{"compound": "monoclinic TiVRh", "space_group": "No. 13", "system": "P = 20 GPa", "method": "PET-MAD-S 1.6 (machine-learned potential)", "cell volume per atom [Å³ per atom]": 13.0}
{"compound": "Bi2TaPO8", "space_group": "P2/c", "method": "r2SCAN meta-GGA", "cell volume per atom [Å³ per atom]": 14.4}
{"compound": "Hf6CO2", "space_group": "P-31m", "method": "HISS", "cell volume per atom [Å³ per atom]": 15.5}
{"compound": "C4H12Br4FeP", "space_group": "F-43m", "system": "at 0.5 GPa", "method": "rVV10", "cell volume per atom [Å³ per atom]": 14.2}
{"compound": "cubic CaH2", "space_group": "No. 225", "system": "(001) in-plane biaxial strain of +1%", "method": "mBEEF", "cell volume per atom [Å³ per atom]": 14.3, "observed": "unstrained CaH2 (Pnma): volume 12.23 Å³/atom (293 K, diffraction)"}
{"compound": "SrZn2O3", "space_group": "Immm", "method": "SevenNet-0 (machine-learned potential)", "cell volume per atom [Å³ per atom]": 12.8}
{"compound": "monoclinic C14H4Se12", "space_group": "No. 4", "method": "HSE06+D3", "cell volume per atom [Å³ per atom]": 18.9}
{"compound": "trigonal Sn6Ge5C", "space_group": "No. 156", "method": "DFT (PBEsol)", "cell volume per atom [Å³ per atom]": 26.1}
{"compound": "tetragonal ZrTi2Pd5", "space_group": "No. 123", "method": "r2SCAN meta-GGA", "cell volume per atom [Å³ per atom]": 16.1}
{"compound": "triclinic Zn3SnHg2S6", "space_group": "No. 1", "system": "uniaxial strain ε = -3.6% along [100]", "method": "DFT (PBEsol)", "cell volume per atom [Å³ per atom]": 22.8}
{"compound": "tetragonal Rb2LiAuH6", "space_group": "No. 139", "method": "r2SCAN meta-GGA", "cell volume per atom [Å³ per atom]": 16.0}
{"compound": "C30H18", "space_group": "P21/c", "system": "at 4 GPa", "method": "PET-OMAD-S+D3(BJ) (machine-learned potential)", "cell volume per atom [Å³ per atom]": 7.5, "observed": "C30H18 (P21/c) at ambient pressure: volume 9.30 Å³/atom (100 K, diffraction)"}